PBE0 run on orthorhombic CaO₃ [Aea2] finished: calculated band gap Eg = 5.4 eV
B1WC run on chalcopyrite AgAlSe2 [I-42d] finished: calculated band gap Eg = 2.2 eV [lab value: band gap = 2.5 eV]